Q: What does mBEEF give for the (11-20) surface of KAgF6 (R-3m) (11.5 Å film)?
A: The ionization energy is 10.36 eV.

Q: What does r²SCAN give for NbMo3Al4 (I4mm)?
A: The bulk modulus is 167 GPa.

Q: What does r2SCAN+rVV10 give for Ga12Mn (No. 204)?
A: The density of states within about 0.4 eV of the Fermi level is 0.383 states/eV per atom, the spin polarisation near the Fermi level is -16.60 % and the largest spin moment on one atom is 3.491 μB.

Q: What does HSE give for a (001) slab of InLiF3 (No. 2) (13.2 Å slab)?
A: The calculated band gap is 0.00 eV.

Q: What does rev-vdW-DF2 give for a mercury-on-gallium substitution in AlGaPdRu (No. 47) (1 of 8 replaced)?
A: The density of states within about 0.4 eV of the Fermi level is 0.297 states/eV per atom.

Task: estimate the HSE result for a neutral Y vacancy (3-fold site) in Y5Ga2Sn (Fmmm) (32-atom cell).
Answer: density of states within about 0.4 eV of the Fermi level 0.607 states/eV per atom

Q: What does r²SCAN give for Cd substituting for Ga (site 7 of 7) in Ga7AlN5As3 (P1) (1 in 14) (remark: doubtful)?
A: The substitution energy is -0.32 eV.

Q: What does r²SCAN give for a (010) slab of Zn6AuPt2 (No. 12) (3.8 Å slab)?
A: The surface energy is 1.18 J/m2.

Task: estimate the rMS-RPBEl result for a (100) slab of LiNaTe (No. 129) (6.7 Å slab) (remark: doubtful: it includes the strain energy of another functional's geometry).
Answer: surface energy 0.36 J/m2

Task: estimate the GGA-PBEsol result for the (110) surface of Mg2RhAu (P4/mmm) (6.9 Å film).
Answer: work function 4.31 eV

Q: What does GGA-PBEsol give for a neutral arsenic self-interstitial in Y5LaAs6 (No. 12) (36-atom supercell, referenced to the pure elements)?
A: The defect formation energy is 2.90 eV.

Q: What does GGA-PBEsol give for the (001) surface of Bi3GaO6 (P21/c) (12.2 Å film) (remark: doubtful: the cells may differ in a second way, such as a distortion that only some of them made, so their differences needn't come from the stated change)?
A: The electron affinity is 2.68 eV.

Q: What does DFT-LDA give for a manganese-on-titanium substitution in titanium(IV) oxide-II (1 of 8 replaced) (remark: doubtful: it includes the strain energy of another functional's geometry)?
A: The substitution energy is 4.35 eV.

Q: What does optB88-vdW give for a (100) slab of TiBa2Se4 (No. 139) (7.4 Å slab) (remark: doubtful: the cell's symmetry or starting geometry may have kept it from a lower structure)?
A: The electron affinity is 4.27 eV.

Task: estimate the PET-OMAD-S (machine-learned potential) result for a (110) slab of IrTaSi (No. 62) (8.1 Å slab).
Answer: surface energy 2.77 J/m2

Q: What does GGA-PBEsol give for ReZnF6 (No. 148)?
A: The largest spin moment on one atom is 1.709 μB.

Task: estimate the DFT-LDA result for Na2PdCl6 (disodium hexachloropalladate) (No. 148).
Answer: hole mass (harmonic mean over directions) 4.209 m_e

Task: estimate the GGA-PBEsol result for a neutral Pt-on-Fe antisite (next to 12 Fe and 2 Pt) in Fe8Pt (I4/mmm) (27-atom cell).
Answer: density of states within about 0.4 eV of the Fermi level 0.922 states/eV per atom, spin polarisation near the Fermi level -2.37 %, net spin moment of the cell 58.19 μB and largest spin moment on one atom 2.543 μB

Task: estimate the r²SCAN result for Ta2Ir2AlSb (Fdd2).
Answer: calculated widest gap near the Fermi level 0.806 eV and calculated gap between filled and empty levels 0.806 eV

Task: estimate the r²SCAN result for a (110) slab of FeCrNbTa (No. 99) (8.6 Å slab).
Answer: density of states within about 0.2 eV of the Fermi level 0.814 states/eV per atom, spin polarisation near the Fermi level 6.22 % and largest spin moment on one atom 2.503 μB

Q: What does r2SCAN+SOC give for a germanium-on-silicon substitution in PtIrSi (No. 216) (1 of 8 replaced)?
A: The density of states within about 0.4 eV of the Fermi level is 0.331 states/eV per atom.

Q: What does PBEsol+DMFT give for In8FeY2 (No. 65) (remark: not the ground state)?
A: The largest lasting moment of a d shell in the paramagnet is 0.832 μB and the largest instantaneous moment of a d shell is 1.911 μB.

Task: estimate the GGA-PBEsol result for CdO (cadmium monoxide) (No. 140).
Answer: calculated gap between filled and empty levels 0.000 eV

Q: What does HSE give for a (100) slab of ScLa2Te2S2 (No. 139) (9.5 Å slab)?
A: The density of states within about 0.2 eV of the Fermi level is 0.443 states/eV per atom.

Q: What does HSE give for Ca4K4AsP3 (No. 107)?
A: The calculated band gap is 2.29 eV.

Task: estimate the GGA-PBEsol result for a neutral Ag vacancy in AgTaCl6 (R-3) (32-atom cell).
Answer: net spin moment of the cell 0.997 μB and largest spin moment on one atom 0.116 μB

Q: What does TM give for a scandium-on-copper substitution in CuC2N3 (copper(I) dicyanamide) (No. 63) (dopant: Sc, 16.7%)?
A: The calculated widest gap near the Fermi level is 0.924 eV and the calculated gap between filled and empty levels is 0.025 eV.

Q: What does MACE-MPA-0 (machine-learned potential) give for the (100) surface of Au4InSnSb2 (I4/mmm) (11.3 Å film)?
A: The surface energy is 0.30 J/m2.

Task: estimate the r²SCAN result for NiBaGe (No. 62).
Answer: volume 25.2 Å³/atom
In the lab, NiBaGe (Pnma) shows a volume of 25.03 Å³/atom (293 K, diffraction).

Q: What does PET-MAD-S 1.6 (machine-learned potential) give for W substituting for Sc in ScZrTe (P4/nmm) (1 in 8)?
A: The substitution energy is 3.79 eV.

Q: What does GGA-PBEsol give for a (001) film of CuAu2 (t ≈ 11 Å, outermost Au atoms replaced with Ag) (remark: doubtful)?
A: The density of states within about 0.2 eV of the Fermi level is 0.291 states/eV per atom.

Task: estimate the HSE03 result for Ti2TaSi6 (C222).
Answer: calculated band gap 0.00 eV